When interstitial F (F_i) in VTi5C6 in C2/m, no. 12 is calculated with DFT (r2SCAN), the change in total magnetization of the cell upon insertion of one F atom is 0.00 Bohr magnetons. We ran hybrid DFT (HSE06) on BiSb3Te3 in R3m and found that its calculated E_g is 0.00 eV. We ran r2SCAN+U on perovskite CrTmO3 and found that its B_0 is 215 GPa. We ran DFT (r2SCAN) on V2ZnO6 in Pbcn, no. 60 and found that its total magnetic moment per atom is 0.00 μB/atom. We ran the study of a defect (r2SCAN+rVV10, against HSE06's band edges) on Cu substituting for Si (CuSi) in In2CdSiAs4 in I-42m, no. 121 and found that its ΔE_f of the defect at midgap under optimal growth conditions for its formation is 1.86 eV. When Rb3LiO8 in I4/mmm, no. 139 is calculated with hybrid DFT (HSE06), the volume per atom is 18.0 A^3/atom. We ran DFT (r2SCAN) on V2TiC2 in Immm, no. 71 (along: 0 0 1) and found that its ideal strength in tension is 49.0 GPa and its critical strain at the ideal tensile strength is 32 %. When NbBa2O4 in I4/mmm, no. 139 is calculated with r2SCAN+rVV10, for its lowest face, the surface formation energy per unit area is 0.61 J m⁻². We ran DFT (r2SCAN) on TbNaO2 in I41/amd, no. 141 and found that its electron density-of-states effective mass is 0.45 m0, its DOS effective mass m_d* for holes is 8.58 m0, its smallest splitting between the lowest and next conduction bands near the conduction band minimum is 0.02 eV, its lightest principal electron mass is 0.40 m0, its heaviest principal electron mass is 0.46 m0 and its absolute CBM offset between spin channels is 0.00 eV. When the (041) surface of Y3Mg2Pd3 in Cmcm is calculated with DFT (r2SCAN), the γ_surf is 1.11 J m⁻². When a (010)-oriented wolframite-type WNiO4 surface is calculated with r2SCAN+U, the γ_surf is 0.78 J m⁻². We ran DFT (r2SCAN) on a (101)-oriented Sn3Pd7Mn2 surface in I4/mmm, no. 139 and found that its γ_surf is 1.23 J m⁻². When the (21-30) surface of breithauptite (NiSb) in P63/mmc, no. 194 (treated as non-magnetic) is calculated with DFT (r2SCAN), the γ_surf is 0.96 J m⁻². We ran DFT (PBEsol) on a (001)-oriented V2Ti2C3 surface in C2/m, no. 12 and found that its γ_surf is 2.68 J m⁻². We ran HSE06, as a correction to r2SCAN+rVV10 on a (110)-oriented Ga2SiS surface in I-42d, no. 122 and found that its ionization energy (HSE06) is 5.63 eV and its HSE06 electron affinity of the most stable surface is 3.56 eV. We ran RPBE on a (111)-oriented W5Nb3 surface in Im-3m, no. 229 (slab: large) and found that its N adsorption energy (RPBE) is -1.57 eV, its O adsorption energy (RPBE) is -1.60 eV and its RPBE adsorption energy of N relative to that of O is 0.03 eV. We ran DFT (PBEsol) on Cu4KSb2 in R-3m, no. 166 and found that its enthalpy of formation is -0.12 eV atom⁻¹. We ran the study of doping limits (r2SCAN, against HSE06's band edges) on SnCdCu2Se2S2 in C2, no. 5 and found that its n-type doping limit below the CBM is 0.153 eV and its p-type doping limit above the VBM is 0.12 eV. We ran DFT (PBEsol) on HgY4S2 in Cmcm, no. 63 and found that its total magnetic moment per atom is 0.00 μB/atom. We ran r2SCAN+rVV10 on a (001)-oriented Ti2K2O5 surface in C2/m, no. 12 and found that its IP is 5.37 eV. When Zr7HfRa8O24 in I4/mmm, no. 139 is calculated with DFT (r2SCAN), the total magnetic moment per atom is 0.00 μB/atom. When the (0001) surface of LiPbI3 in R-3 is calculated with DFT (r2SCAN), the IP is 6.69 eV. When HgLu24Sr11O48 in Imm2, no. 44 is calculated with hybrid DFT (HSE06), the calculated E_g is 3.78 eV. When Bi4As2S3 in C2/m, no. 12 is calculated with HSE06 with spin-orbit coupling, the E_g(HSE06) − E_g(HSE06+SOC) is 0.00 eV. When KOCN in Ima2, no. 46 is calculated with DFT (r2SCAN), the shear modulus G is 15 GPa and the Young modulus is 37 GPa. When the (010) surface of C6O3N6 in P21 is calculated with r2SCAN+rVV10, the γ_surf is 0.16 J m⁻². When interstitial Be in alpha-NbO2 in I41/a is calculated with DFT (r2SCAN), the change in cell volume induced by one extra beryllium atom is 6.0 Å^3 and the change in total magnetization of the cell upon insertion of one Be atom is 0.00 Bohr magnetons. We ran r2SCAN+U on Ta2UO7 in Imma, no. 74 and found that its volume per atom is 14.3 A^3/atom. When Y on Sn's site in Cd2SnSiAs4 in I-4 is calculated with the study of a defect (r2SCAN+rVV10, against HSE06's band edges), the ΔE_f of the defect at midgap under optimal growth conditions for its formation is 1.98 eV and the defect formation energy at mid-gap on the lowest-energy site under the most favorable growth conditions is 1.98 eV. We ran hybrid DFT (HSE06) on HfSnO3 in Pbam and found that its enthalpy of formation is -2.52 eV atom⁻¹. We ran DFT (r2SCAN) on Ga2Rh3Sc in Cmmm, no. 65 and found that its volume per atom is 14.4 A^3/atom. We ran DFT (r2SCAN) on AlMnCu2 Heusler alloy and found that its shear modulus G is 54 GPa and its Young modulus is 142 GPa. In the lab, it shows a shear modulus of 50.9 GPa (300 K, Hill average of the elastic constants measured by Michelutti et al.) and a Young's modulus of 132.2 GPa (300 K, Hill average of the elastic constants measured by Michelutti et al.).